Calculated properties

r²SCAN predicts that the (112̄0) facet of trigonal Al₂WO₆ in P3̄1m (7.2 Å thick film) (remark: doubtful: the cell's symmetry or starting geometry may have kept it from a lower structure) has a calculated E_g of 2.3 eV.

r²SCAN gives the (110) facet of tetragonal YScAuAg in P4mm (9.7 Å thick film) a calculated E_g of 0.0 eV.

HSEsol+SOC predicts that tetragonal ordered Ta₀.₅Nb₀.₅Mo in P4/mmm has a calculated E_g of 0.0 eV.

vdW-DF3-opt2 gives the (010) facet of monoclinic Sr₂PdGe₂ in C2/m (6.6 Å thick film) a calculated E_g of 0.0 eV.

HSE gives triclinic PdCoNiSn₄ in P1 a calculated E_g of 0.0 eV.

HSE gives a (010)-oriented film of Sc₂ZrNiAu₂Al₃ (approximately 12 Å in thickness, {10-10}-oriented in the parent hexagonal frame, mercury in place of the outermost gold) a calculated E_g of 0.0 eV.

HSE gives orthorhombic AuCuZn₂ in Pmmn a calculated E_g of 0.0 eV.

HSE gives the (010) surface of FeAuSb4 in P21/c (6.4 Å film) a calculated E_g of 0.0 eV.

r²SCAN+rVV10 gives the (100) facet of tetragonal ZrNi₂Si₂ in I4/mmm (9.3 Å thick film) a calculated E_g of 0.0 eV.

HSE03 gives the (010) facet of monoclinic Hf₂S₃ in C2/m (5.3 Å thick film) a calculated E_g of 0.0 eV.

HSE12s gives the (110) facet of tetragonal Nb₃In in P4/mmm (9.6 Å thick film) a calculated E_g of 0.0 eV. Experimentally, bulk Nb3In (Pm-3n) has a band gap of 0 eV (a metal, no gap).

r²SCAN+rVV10 gives the (110) facet of tetragonal TaRuO₄ in I4₁md (9.6 Å thick film) (remark: doubtful: the gap is so narrow that the bands may be crossed or inverted) a calculated E_g of 0.1 eV.

GGA-PBEsol predicts that the (101̄1) facet of rhombohedral Ni₂AuSn₄ in R3̄m (7.2 Å thick film) has a calculated E_g of 0.0 eV.

HSE predicts that the (100) facet of orthorhombic BaCaGe in Pnma (17.0 Å thick film) (remark: doubtful: the gap is so narrow that the bands may be crossed or inverted) has a calculated E_g of 0.1 eV.

r²SCAN predicts that the (112̄0) facet of trigonal Nb₃V₄Sn₂ in P3̄m1 (6.7 Å thick film) has a calculated E_g of 0.0 eV.

HSE06+D3(BJ) gives an ultrathin sheet of monoclinic Zr₂TiTe₆ in C2/m (1 ML) a calculated E_g of 0.0 eV.

HSE gives a (010) film of Ni3AsS (about 13 Å thick (on the ordered crystal's own axes), with Se for the outermost S) a calculated E_g of 0.0 eV.

MN12-SX gives orthorhombic InAlSe₃ in Cmc2₁ a calculated E_g of 1.6 eV.

HISS+SOC predicts that a (112̄0)-oriented film of Y₃C (thickness ~7 Å, Lu replacing the outermost Y atoms) has a calculated E_g of 0.0 eV.

rev-vdW-DF2+U+SOC predicts that PbFCl-type LaSF has a calculated E_g of 1.4 eV. Measurements on it find a band gap of 2.71 eV (powder, diffuse reflectance).

HISS+SOC gives the (010) facet of orthorhombic CsNa₂H₂F in Immm (9.2 Å thick film) a calculated E_g of 4.3 eV.

HSE gives the (110) facet of cubic LuPo in Fm3̄m (13.0 Å thick film) a calculated E_g of 0.0 eV.

HSE predicts that orthorhombic Ag₂SnS₂Se in Cmc2₁ has a calculated E_g of 1.1 eV.

r²SCAN gives the (110) facet of tetragonal Co₂PtNi₂Al₅ in P4/mmm (8.0 Å thick film) a calculated E_g of 0.0 eV.

HSE gives the (112̄0) facet of trigonal InMnVF₆ in P312 (8.2 Å thick film) (remark: doubtful: the cells may differ in a second way, such as a distortion that only some of them made, so their differences needn't come from the stated change) a calculated E_g of 3.1 eV.

GGA-PBEsol gives a (101)-oriented film of Sr₂BiF₂ (around 8 Å in thickness, indices relative to the ordered structure's axes) a calculated E_g of 0.0 eV.

LDA+SOC gives monoclinic FePd₂Pt₂ in Cm a calculated E_g of 0.0 eV.

HISS gives SrPdSb in P63/mmc a calculated E_g of 0.0 eV.

BEEF-vdW gives the (100) facet of monoclinic CuSnBiTe₃ in P2₁/m (9.0 Å thick film) a calculated E_g of 0.0 eV.

HISS gives the (100) facet of tetragonal Hf₂Ni₂Sn in P4₂/mnm (14.0 Å thick film) a calculated E_g of 0.0 eV.

optB86b-vdW gives monoclinic V₂O₅ in C2/m a calculated E_g of 1.8 eV. Measurements on V2O5 (Pmmn) find a band gap of 2.1 eV.

GGA-PBEsol gives the (001) facet of perovskite YGaO₃ in Pnma (7.9 Å thick film) a calculated E_g of 2.7 eV.